Simulation summary

At the PET-OMat-S (machine-learned potential) level, the (010) TiNbSi4 surface (Amm2) (film thickness 7.0 Å) shows a surface energy σ of 1.87 J/m².
At the DFT-PBEsol level, the (110) AlN surface (Fm-3m) (film thickness 4.3 Å) shows a work function φ of 4.42 eV. As measured, AlN (P63mc) has a work function of 4.7 eV.
At the DFT-PBEsol level, CdZnSSe (R3m) shows an a-axis lattice constant of 4.016 Å, a c-axis length of 20.13 Å, a density of 5.119 g/cm^3, an average distance from each atom to its closest neighbor of 2.438 Å and a minimum atomic pair distance r_min of 2.409 Å.
At the DFT-PBE level, LiSr2Ca2GaAs4 (Cm) shows a density of 3.972 g/cm^3, an average distance from each atom to its closest neighbor of 2.736 Å, an a-axis lattice constant of 16.34 Å, a unit-cell parameter b of 4.337 Å, a c-axis length of 7.455 Å and an angle between the a and c axes of the conventional cell of 90.56 degrees.
At the DFT-PBE level, Ni substituting for Mn in Mn2AlB2 MAB phase (Cmmm) (1 in 10) shows a ΔE_sub of 0.66 eV.
According to DFT-PBEsol, the (11-20) Cu2InGaO4 surface (P-3m1) (film thickness 6.3 Å) has a surface energy σ of 0.79 J/m².
According to MS2, Na2TiWO6 (R3) has a ΔEf of -2.43 eV/atom.
According to DFT-PBE, the (11-20) WMoC surface (R3m) (film thickness 4.5 Å) has a work function φ of 3.99 eV.
According to rev-vdW-DF2, α-GeSe has an a-axis lattice constant of 10.97 Å, a unit-cell parameter b of 3.884 Å, a c-axis length of 4.390 Å, a density of 5.381 g/cm^3, an average distance from each atom to its closest neighbor of 2.589 Å and an average spacing between adjacent layers of 5.488 Å. Experimentally, it has a = 4.44, b = 3.86, c = 10.81 Å (orthorhombic layered, on the paper's own axes) and a density of 5.6 g/cm³ (orthorhombic, 298 K).
According to DFT (r2SCAN), a neutral O interstitial in Zr6Co4GeSi5 (Cm) (48-atom cell, from the pure elements) has a formation energy of -4.32 eV.
According to DFT-PBE, the (010) surface of W3Ge2Si4 (Fmm2) (13.8 Å film) has a work function φ of 4.30 eV.
At the DFT-PBEsol level, V substituting for Zr in cubic BaZrO3 (Pm-3m) (1 in 8) shows a net magnetic moment of the simulation cell (spin only) of 1.002 Bohr magnetons.